First-principles data

formula & space group & case & functional & remark & result & experiment \\
\hline
Li$_8$HfO$_6$ & R-3 & - & AM05 & - & calculated direct gap E$_g$,dir 5.693 eV & - \\
Ag$_2$AuSn & P3m1 & using the Ag$_2$CuSn cell parameters & r²SCAN & doubtful & density of states within about 0.2 eV of the Fermi energy 0.283 states/eV per atom & - \\
Pt$_7$NiGeSi$_7$ & Pm & uniaxially strained by +2.4% along [010] & GGA-PBE & - & cell length a 8.147 Å; b lattice parameter 3.692 Å; c 8.153 Å; density 11.49 g/cc; mean nearest-neighbour distance 2.413 Å; shortest bond length from Si to its first coordination sphere 2.364 Å & - \\
orthorhombic platinum monogermanide & - & biaxially strained by -1.2% in the (001) plane & LDA & - & density of states within about 0.2 eV of the Fermi energy 0.253 states/eV per atom & - \\
trigonal elemental selenium & P3$_2$21 & -3.6% biaxial strain in (10-10), no Poisson relaxation & PBE+D3(BJ) & - & energy relative to the unstrained structure 21.61 meV atom⁻¹; ⟨σ$_∥$⟩ (tension positive) -4.255 GPa & - \\
hexagonal zinc telluride & P6$_3$mc & -3% strain along the [0001] axis, no transverse cell relaxation & GGA-PBEsol & - & mean nearest-neighbour distance 2.590 Å; shortest bond length from Zn to its first coordination sphere 2.590 Å; maximum first-shell Zn–neighbour separation r$_{max}$ 2.604 Å & - \\
Tl$_2$Ge$_2$Br$_3$I$_3$ & Cm & - & GGA-PBEsol & - & calculated bandgap 0.54 eV & - \\
Ni2Al5 & R-3m & -0.8% biaxial strain in the (0001) plane & LAK & - & density of states within about 0.2 eV of the Fermi energy 0.328 states/eV per atom & - \\
Cu6InBi & Pmm2 & +3% biaxial strain in the (001) plane & GGA-PBE & - & cell length a 4.391 Å; b lattice parameter 5.847 Å; c 4.932 Å; density 9.246 g/cc; mean nearest-neighbour distance 2.627 Å; shortest bond length from Cu to its first coordination sphere 2.514 Å & - \\
Ni$_3$Te$_2$ & P2$_1$/m & biaxially strained by +0.5% in the (001) plane & GGA-PBEsol & - & maximum first-shell Ni–neighbour separation r$_{max}$ 2.685 Å; strain perpendicular to the (001) plane -0.411 % & - \\
SnGe$_7$ & Pmm2 & - & r²SCAN & - & cell length a 4.089 Å; b lattice parameter 8.191 Å; c 5.792 Å; density 5.367 g/cc; mean nearest-neighbour distance 2.480 Å & - \\
Cu$_2$InGaO$_4$ & P-3m1 & - & r2SCAN+D3(BJ) & - & mean atomic volume 12.1 A^3/atom & - \\
MgSnCSe & R3m & - & GGA-PBEsol & - & cell length a 3.846 Å; c 20.23 Å; density 4.499 g/cc; mean nearest-neighbour distance 2.249 Å & - \\
HgZnSe2 & P3m1 & - & GGA-PBEsol & - & formation energy -0.39 eV atom⁻¹ & - \\
Sn$_2$Ge$_3$Se$_3$Te$_2$ & R3m & - & GGA-PBE & without LO-TO splitting & ω$_{max}$(Γ) 180 1/cm & - \\
NiFe & R-3m & - & GGA-PBEsol & - & net magnetic moment μ 1.57 μB/atom & NiFe (alloy, Fm-3m): saturation moment per atom = 1.64 μB (magnetic induction) \\
HfTaMn$_4$ & P6$_3$/mmc & - & GGA-PBE & - & cell length a 4.841 Å; c 15.97 Å & - \\
Cu$_7$Al$_2$Ga$_2$ & P-6m2 & uniaxially strained by +2% along [1-100] & GGA-PBE & - & mean atomic volume 13.8 A^3/atom & - \\
MgZnSc$_4$O$_8$ & F-43m & - & MACE-MPA-0 (machine-learned potential) & - & B$_0$ 149 GPa & - \\
indium metal (In) & I4$_1$/amd & - & rev-vdW-DF2 & - & lowest optical phonon frequency at Γ (imaginary shown as negative) -25.73 1/cm & - \\
manganese monoarsenide (MnAs) & Pnma & -1.5% biaxial strain in (001), no Poisson relaxation & PET-OMat-S (machine-learned potential) & - & energy relative to the unstrained structure 7.429 meV atom⁻¹; ⟨σ$_∥$⟩ (tension positive) -6.000 GPa & - \\
caesium bismuth bromide perovskite & - & +4.5% strain along the [1-100] axis, no transverse cell relaxation & GGA-PBEsol & - & mean nearest-neighbour distance 3.032 Å; shortest bond length from Cs to its first coordination sphere 3.845 Å; maximum first-shell Cs–neighbour separation r$_{max}$ 4.219 Å & - \\
hafnium monosilicide (HfSi) & P6$_3$/mmc & 3 GPa & GGA-PBE & - & mean atomic volume 19.6 A^3/atom & HfSi (Pnma) at ambient pressure: volume = 16.97 Å³/atom (diffraction) \\
GeSi$_2$O$_6$ & C222 & - & GGA-PBE & doubtful & hole effective mass m$_h$* harmonically averaged over directions 3.203 m₀ & - \\